Simulation summary

Mn2FeCr5N8 (manganese iron chromium nitride) in P4/mmm, #123 / r2SCAN / maximum on-site magnetic moment 3.37 μB / μ0M 0.00 T / unsigned degree of spin polarisation at EF 0.00 % / energy gain of the FM state over the most stable alternative spin configuration -147 meV per magnetic atom
Hf2FeH2 in I4/mmm / r2SCAN / volume per atom 11.4 Å3/atom
Ca4N2Cl in R-3m, #166 / r2SCAN / formation enthalpy -1.43 eV/atom
BeZn2Si3As6 in Pna21, (320) surface / r2SCAN / surface energy 0.72 J m⁻²
BaNi3Co2O10 in C2/m / r2SCAN+U+rVV10 / volume per atom 13.0 Å3/atom
Ca2Mo3O8 (calcium molybdenum oxide) in R-3m, #166 / HSE06 / magnetization M 0.00 μB/atom
CsCdAl2As3 in Ama2 / r2SCAN+rVV10 / computed direct band gap 0.85 eV
CuVMo3S8 (copper vanadium molybdenum sulfide) in P21/c, #14 / HSE06 / computed band gap Eg 1.10 eV
Nd7ThRu8O24 in Pm, (001) surface / r2SCAN / surface energy 1.65 J m⁻²
Ba3LaZr4Sb4 (barium lanthanum zirconium antimonide) in P4/nmm, #129 / r2SCAN / bulk modulus B 21 GPa
Hf4Nb8TlSi12Sb8Te4 in Cm / r2SCAN+rVV10 (remark: with spin-orbit coupling) / decomposition energy (negative if stable) 31 meV atom⁻¹
Sr24MoSi7O8 in Pm, #6 / r2SCAN+rVV10 / formation enthalpy -1.40 eV/atom
LiPrO2 in P21/c, (110) surface / r2SCAN / surface energy 0.96 J m⁻²
Li23Nb8O32 (lithium niobium oxide) in Cm, #8 / r2SCAN / formation enthalpy -2.58 eV/atom
Rb2Sr3Cl8 (rubidium strontium chloride) in C2/m, #12 / an estimate of Ce³⁺'s light (PBEsol ΔSCF and a learned potential's force constants) / estimated Ce³⁺ Stokes shift 0.19 eV / predicted full width at half maximum of each of the two Ce³⁺ emission sub-bands at room temperature 170 meV
Mg3Co3(AsO4)4 in P21/c, #14 / r2SCAN+U / modulus of rigidity (G) 40 GPa / Young's modulus (Y) 100 GPa
Ca3Dy2Ge3O12(100) surface in Ia-3d, #230 / r2SCAN (remark: may be polar) / surface energy 1.48 J m⁻²
Sr4RuO6 (strontium ruthenium oxide) in R-3c, #167 / r2SCANh / computed band gap Eg 1.53 eV
CoHf(BO3)2 in R-3, #148 / HSE06 / computed band gap Eg 4.99 eV
Mg9(CN2)7(OH)2F2 in P-3m1 / r2SCAN+rVV10 / magnetization M 0.00 μB/atom
ScTi2N2 in Immm, (001) surface / r2SCAN / WF 2.52 eV
K2Ti2O5 (potassium dititanate) in C2/m, #12 / r2SCAN / EST (hole) 0.75 eV / energy of the self-trapped hole level above the valence band maximum 1.96 eV
Sc4InN5 (scandium indium nitride) in R-3m, #166 / r2SCAN / calculated density 5.21 g/cm3 / cohesive energy per atom 5.96 eV/atom
NdYN2 (neodymium yttrium nitride) in Pna21, #33 / r2SCAN / volume per atom 18.6 Å3/atom
RbNaSm2O4 in P63/mmc / r2SCAN (remark: 4f moments left out) / magnetization M 0.00 μB/atom
V2Ga2C (vanadium gallium carbide) in P-3m1, #164 / r2SCAN / volume per atom 12.8 Å3/atom
Ga27As26N in P1, #1 / r2SCAN / magnetization M 0.00 μB/atom
intermetallic Th8Au9In7 in F-43m, #216 / r2SCAN / formation enthalpy -0.70 eV/atom
YFe2O5 (yttrium iron oxide) in P21/c, #14 / r2SCAN+U / modulus of rigidity (G) 74 GPa / Young's modulus (Y) 194 GPa
Sc2HfO4S in R-3m, #166 / r2SCAN / volume per atom 12.5 Å3/atom
HgGa2Se2S2 in P-4m2, #115 / HSE06 / computed band gap Eg 1.22 eV
Na14Li in P42/mnm, (201) surface / r2SCAN (remark: perhaps lowered by a distortion) / surface energy 0.25 J m⁻²